Simulation summary

When In2GaAlN4 (space group Pm) (+2% uniaxial strain along [010]) is calculated with GLLB-SC, the directional harmonic mean hole mass ⟨1/mh*⟩⁻¹ is 0.441 m₀.

We ran r²SCAN on a two-dimensional structure of ZrSn3S8 (+1.5% in-plane uniaxial strain perpendicular to the shortest lattice vector, other dimensions fixed) and found that its ionization potential is 6.96 eV.

We ran PBE on beta-NiZn (space group Pm-3m) (uniaxially strained by -2.4% along [001]) and found that its density of states within about 0.2 eV of the Fermi energy is 0.556 states/eV per atom and its mean Fermi speed is 4.988 10⁵ m/s.

We ran PBE on ordered Sn0.1Si0.4Ge0.5 (space group R3m) (biaxially strained by -1% in the (0001) plane) and found that its lattice parameter a is 4.000 Å, its c-axis length is 49.86 Å, its theoretical density is 4.284 g/cm³, its average nearest-neighbor distance is 2.437 Å, its shortest Sn–X distance (X in the first shell) is 2.562 Å and its maximum first-shell Sn–neighbour separation r_max is 2.671 Å.

We ran PBEsol on PdCu7In4 (space group P-3m1) (uniaxially strained by +0.5% along [11-20]) and found that its atomic volume is 14.8 Å3/atom.

We ran PBEsol on LaBiScAlO6 (space group P4/n) and found that its ΔEf is -2.89 eV atom⁻¹.

We ran PET-MAD-S 1.6 (machine-learned potential) on In3Ga2AlN6 (space group Cm) and found that its ΔEf is -0.50 eV atom⁻¹.

When TiV3Co4Si4 (space group Pm) (uniaxially strained by +0.8% along [100]) is calculated with PBEsol, the calculated VBM–CBM gap is 0.00 eV.

When InSe (space group Pnnm) (on the lattice of InS) is calculated with HSE06@PBE, the calculated VBM–CBM gap is 1.40 eV. In experiments on unstrained InSe (γ, R3m), the band gap is 1.29 eV.

When KYSn2O6 (space group P4/mmm) is calculated with PBEsol, the theoretical density is 5.876 g/cm³, the average nearest-neighbor distance is 2.169 Å, the lattice parameter a is 4.011 Å, the c-axis length is 8.105 Å and the average distance from the Sn site to its 6 nearest neighbors is 2.033 Å.

When Zr2TiGeO8 (space group Cm) (pressure: 15 GPa) is calculated with LAK (remark: doubtful), the directional harmonic mean hole mass ⟨1/mh*⟩⁻¹ is 5.488 m₀.

We ran PBEsol on BaAlSiH (space group P3m1) (biaxially strained by -0.8% in the (0001) plane) and found that its strain energy Es is 1.210 meV per atom and its mean biaxial stress (tension positive) is -1.207 GPa.

When PbZnSeTe (space group P3m1) is calculated with r²SCAN, the atomic volume is 33.7 Å3/atom.

We ran PBEsol on Sn2GeSeTe2 (space group P3m1) and found that its lattice parameter a is 4.268 Å, its c-axis length is 10.58 Å, its theoretical density is 6.410 g/cm³ and its average nearest-neighbor distance is 2.942 Å.

We ran HSEsol on a two-dimensional structure of TiF3 (titanium trifluoride) (+1% in-plane biaxial strain) and found that its net spin moment is 0.25 Bohr magnetons per atom.

We ran PBE on Pd3PtGe2Si2 (space group Pm) and found that its density of states within about 0.2 eV of the Fermi energy is 0.278 states/eV per atom.

We ran WC on TaTiO4 (space group Cmmm) (+1.5% biaxial strain in the (100) plane) and found that its net spin moment is 0.12 Bohr magnetons per atom.

We ran PBEsol on AuCu3Sn4 (space group P-6m2) (+1.8% shear strain between [1-100] and [0001]) and found that its density of states within about 0.4 eV of the Fermi energy is 0.341 states/eV per atom, its strain energy Es is 0.909 meV per atom and its τ_shear is 0.838 GPa.

We ran PBE+D3(BJ) on TaTe2 (space group P63/mmc) and found that its ΔEf is -0.32 eV atom⁻¹.

We ran SevenNet-0 (machine-learned potential) on RuPdTi2Ge4 (space group Pm) and found that its lowest ω_opt(Γ) (< 0 if imaginary) is 78.68 cm⁻¹.

We ran PBEsol on InGa2P3 (space group Imm2) (biaxially strained by +2% in the (001) plane) and found that its lattice parameter a is 4.015 Å, its unit-cell parameter b is 12.07 Å, its c-axis length is 5.486 Å, its theoretical density is 4.338 g/cm³, its average nearest-neighbor distance is 2.397 Å and its shortest Ga–X distance (X in the first shell) is 2.371 Å.

We ran MACE-MPA-0 (machine-learned potential) on layered perovskite distrontium ruthenate (space group I4/mmm) (biaxially strained by -0.75% in the (001) plane) and found that its strain energy Es is 0.956 meV per atom and its mean biaxial stress (tension positive) is -1.487 GPa.

When FeB-type lanthanum monosilicide (pressure: 3 GPa) is calculated with PBEsol, the atomic volume is 23.8 Å3/atom. Experimentally, LaSi (Pnma) at ambient pressure has a volume of 25.16 Å³/atom (diffraction).

When Ta2NbCo9 (space group P-3m1) (uniaxial strain ∥ [11-20]: +3%, transverse dimensions constant) is calculated with PET-OMat-S (machine-learned potential), the strain energy Es is 11.85 meV per atom and the stress along the uniaxial loading direction (positive for tension) is 10.03 GPa.

We ran r2SCAN+rVV10 on rhombohedral bismuth selenide and found that its lowest ω_opt(Γ) (< 0 if imaginary) is 40.20 cm⁻¹.

We ran PBEsol on ordered Pt2Ge0.5Sn0.5 (space group P-6m2) and found that its density of states within about 0.2 eV of the Fermi energy is 0.529 states/eV per atom.

When L12 MgAg3 (space group Pm-3m) (+0.5% biaxial strain in the (001) plane) is calculated with PBEsol, the lowest ω_opt(Γ) (< 0 if imaginary) is 105.5 cm⁻¹.

We ran r²SCAN on Ni2Cu3 (space group C2/m) (-1.2% biaxial strain in the (001) plane) (remark: doubtful) and found that its density of states within about 0.2 eV of the Fermi energy is 0.700 states/eV per atom.

When YGePI2 (space group P-6m2) (pressure: 6 GPa) is calculated with HSE06, the calculated VBM–CBM gap is 0.74 eV.

When CoAl (cobalt aluminide) (space group R-3m) (fixed AgAl cell) is calculated with PBE, the direction-averaged ρλ is 14.16 10⁻¹⁶ Ω m², the (ρλ)_ab is 12.70 10⁻¹⁶ Ω m² and the out-of-plane (c-axis) ρλ product is 18.37 10⁻¹⁶ Ω m².

We ran GLLB-SC on α-beryllium chloride ((100) in-plane biaxial strain of +2%, no out-of-plane cell relaxation) and found that its CBM effective mass is 0.71 m₀.

When Hf2ZrGeO8 (space group R3m) is calculated with r²SCAN (remark: doubtful), the CBM effective mass is 1.69 m₀.